Computed values

r2SCAN run on InSn (10-10) (space group P6_3/mmc), slab thickness = 15.9 Å finished: WF = 4.19 eV
PBEsol run on MnNi4 (110) (space group I4/mmm), slab thickness = 3.4 Å (remark: doubtful) finished: E_surf = 2.72 J/m^2
HSE06@PBE run on rock-salt MgSe (space group Fm-3m), (110) surface, 5.8 Å film finished: ionization potential = 5.15 eV
PBE+D3(BJ) run on HfPtS2Se2 (space group Pm), Se-site Br (Br_Se) (next to 2 Hf and 1 Pt), sublattice concentration 1/8 finished: energy of substitution = -0.34 eV
AM05 run on MoSTe (space group P-3m1), neutral S vacancy, under +3% of biaxial strain in the (0001) plane (on the ordered crystal's own axes), 24-atom cell finished: computed HOMO-LUMO energy gap ΔEHL = 0.000 eV
PET-OMAD-S (machine-learned potential) run on ordered Ta0.375Nb0.625N (space group Pm), neutral N vacancy defect (Vac_N) (site 2 of 4), 32-site supercell, all Δμ = 0 relative to the elemental phases finished: E_f = 2.32 eV
r2SCAN run on ordered Hf0.5Zr0.5O2 (space group I4_1/a), neutral Hf vacancy defect (Vac_Hf), 24-atom supercell finished: average outward displacement of the defect's nearest neighbors = 0.117 Å, max. displacement of host atoms = 0.207 Å
PBE run on SiO2 (space group P6322) finished: cell parameter a = 5.101 Å, unit-cell parameter c = 8.629 Å; vs expt.: a = 5.01 Å (β-tridymite (intermediate))
PBE run on MnFeNi2 (space group P4mm), (110) surface, 5.2 Å film finished: WF = 4.46 eV
LDA run on Zr2Fe (101) (space group I4/mcm), slab thickness = 6.3 Å (remark: doubtful: it includes the strain energy of another functional's geometry) finished: E_surf = 2.10 J/m^2
PBEsol run on KCdSb (space group P4/nmm) finished: cell parameter a = 4.776 Å, unit-cell parameter c = 8.193 Å, crystal density = 4.856 g cm⁻³, mean NN distance = 3.146 Å, minimum nearest-neighbour distance = 2.949 Å; vs expt.: a = 4.778, c = 8.277 Å (tetragonal, powder XRD)
PBE+D3(BJ) run on NbWSe4 (space group P-6m2), W-site Mo (Mo_W), sublattice concentration 1/4 finished: cell parameter a = 3.349 Å, unit-cell parameter c = 12.64 Å, avg. dopant–NN distance (6 neighbors) = 2.546 Å, ΔV/V (per-atom volumes) = -0.050 %